MoCrAl (I4mm) / DFT (PBE) (remark: doubtful) / DOS within ~0.4 eV of E_F 0.785 states/eV per atom
Ni3RuAl4 (Im-3m) / r2SCAN meta-GGA / DOS within ~0.4 eV of E_F 0.426 states/eV per atom / G_VRH 87.02 GPa / aggregate Young's modulus Y (VRH) 226.3 GPa / highest phonon frequency at q = 0 for the cell used in the calculation 403.9 1/cm / RuAl–NiAl mixing energy (Pm-3m endmembers as reference) -24.02 meV per atom / Voigt-Reuss-Hill Poisson ratio ν_VRH 0.300
ZnTe, (10-10) film, about 7 Å thick, with Se for the outermost Te / DFT (PBEsol) / calculated direct band gap 1.838 eV
Bi2OS2 (P4/nmm) / PBE+D3 / calculated direct band gap 0.909 eV; vs expt.: optical gap = 0.99 eV (from a Tauc plot that assumes a direct transition, at an unstated temperature, by diffuse reflectance, on a powder)
Mo2S3Se (Pm), sheet, 2 layers / r2SCAN+D3(BJ) / directionally averaged hole effective mass (harmonic mean) 1.119 mₑ
Ag2CuIn (P3m1) / DFT (PBEsol) / Debye temperature from elastic constants 210.5 K
BaSnS2 (P21/c), (010) face, 17.8 Å thick film / DFT-LDA / electron affinity (EA) 2.2 eV
In3P2Sb (P3m1) / DFT (PBEsol) / formation energy from the elements -0.1 eV atom⁻¹
NbW2SnS8 (P-6m2), neutral S monovacancy (V_S) (site 4 of 4), 36 atoms per supercell, pure elements as reference / rev-vdW-DF2 (remark: doubtful: a reported test of magnetic order or of stability may not show what is said of it) / E_form -1.0 eV
Y2TeO6 (R-3), (10-11) face, 9.8 Å thick film / DFT (PBE) / electron affinity (EA) 3.1 eV
Mg2TiGeO6 (R3), Ga substituting for Ge, 1 in 4 / vdW-DF / cell spin magnetic moment 0.995 μ_B / maximum local spin moment 0.105 μ_B
K2AgVS4 (Fddd) / MS2 / directionally averaged hole effective mass (harmonic mean) 1.259 mₑ
MgHfB4 (Pmmm), neutral Mg-on-Hf antisite (Mg_Hf), 24 atoms per supercell, pure elements as reference / DFT (PBE) (remark: doubtful: it includes the strain energy of another functional's geometry) / E_form 2.9 eV
Al5GaSe4S2, 2D sheet / DFT (PBE) / mixing energy relative to isostructural Ga3Se2S and Al3Se2S sheets 1.693 meV per atom
2H-SiC, (10-10) face, film thickness: 10.7 Å, termination: H / PBEsol+D3(BJ) / electron affinity (EA) 2.3 eV
IrRh4Al5 (P4/m), neutral Ir-on-Rh antisite (Ir_Rh), 30 atoms per supercell, pure elements as reference / DFT (PBE) (remark: doubtful: it includes the strain energy of another functional's geometry) / E_form 0.1 eV